DFT results

Within GGA-PBEsol, Hg<sub>4</sub>ZnSe<sub>4</sub>Te in Imm2 (-2% equibiaxial strain in (001)) is found to have a strain energy E<sub>s</sub> of 3.166 meV atom⁻¹ and an average in-plane stress (σ<sub>xx</sub> + σ<sub>yy</sub>)/2 (tensile > 0) of -0.888 GPa. Within r2SCAN+SOC, HfPo in Fm-3m is found to have a density of states N(E) averaged over approximately E<sub>F</sub> ± 0.2 eV of 1.028 states/eV per atom and a ΔE relative to the NiAs-type structure of 471.0 meV atom⁻¹. UO<sub>3</sub> (uranium trioxide) in P6/mmm was studied in HSE, where its strong optical absorption onset E<sub>onset</sub> at 10 μm⁻¹ equals 3.010 eV, its R(589 nm) equals 25.05 %, its refractive index at a wavelength of 589 nm equals 3.004, its extinction coefficient κ (λ = 589 nm) equals 0.004, its refractive index at a wavelength of 193 nm equals 2.071 and its extinction coefficient κ (λ = 193 nm) equals 1.051. Rb<sub>3</sub>AlF<sub>6</sub> in I4/m was studied in r²SCAN, where its volume equals 17.3 A^3/atom. Sc3In3TiSe8 in R-3m was studied in GGA-PBEsol, where its Hill shear modulus equals 29.03 GPa, its Young's modulus (Voigt–Reuss–Hill average) equals 70.67 GPa, its elastic constant C<sub>11</sub> equals 87.11 GPa, its elastic constant C<sub>12</sub> equals 21.91 GPa, its elastic constant C<sub>13</sub> equals 22.04 GPa and its elastic constant C<sub>33</sub> equals 70.10 GPa. ZrRuSi in Pnma was studied in GGA-PBEsol, where its volume equals 15.8 A^3/atom. When ZrRuSi (P-62m) is measured, the volume is 15.78 Å³/atom (diffraction). Within r²SCAN, SnGePb4 in P3m1 is found to have a density of states N(E) averaged over approximately E<sub>F</sub> ± 0.4 eV of 0.267 states/eV per atom. NaHSe in P21/m was studied in BEEF-vdW, where its Θ<sub>D</sub> (elastic) equals 210.4 K. PbHfS<sub>3</sub> in R3c (-2.4% equibiaxial strain in (0001)) was studied in B1WC, where its theoretical direct gap E<sub>g</sub>,dir equals 2.052 eV. Within DFT-LDA, ZrMn<sub>2</sub> in Fd-3m is found to have a magnetization M of 0.41 μB per atom. Within HSE, PbHg<sub>2</sub>S<sub>2</sub>Se in C2 (with the lattice vectors of CdHg<sub>2</sub>S<sub>2</sub>Se) is found to have a theoretical E<sub>g</sub> of 1.37 eV. TaRuCu<sub>4</sub> in F-43m was studied in SevenNet-l3i5 (machine-learned potential) (remark: without LO-TO splitting), where its ω<sub>max</sub>(Γ) equals 398 cm^-1. Within GGA-PBEsol, AgCu<sub>2</sub>AlTe<sub>4</sub> in I-42m is found to have an elastic constant C<sub>33</sub> of 66.75 GPa, an elastic constant C<sub>44</sub> of 12.98 GPa and a Poisson's ratio from the Hill-averaged bulk and shear moduli of 0.427. Sn<sub>3</sub>Si<sub>3</sub>N<sub>8</sub> in C2 was studied in GW (G0W0@r2SCAN), where its theoretical direct gap E<sub>g</sub>,dir equals 3.009 eV. C4 Ge4 Nb1 Si6 Sn1 in Amm2, orthorhombic was studied in GGA-PBEsol, where its density of states N(E) averaged over approximately E<sub>F</sub> ± 0.4 eV equals 0.369 states/eV per atom. Cu3Sn2Sb in P4/mmm was studied in AM05 (remark: doubtful), where its density of states N(E) averaged over approximately E<sub>F</sub> ± 0.2 eV equals 0.401 states/eV per atom.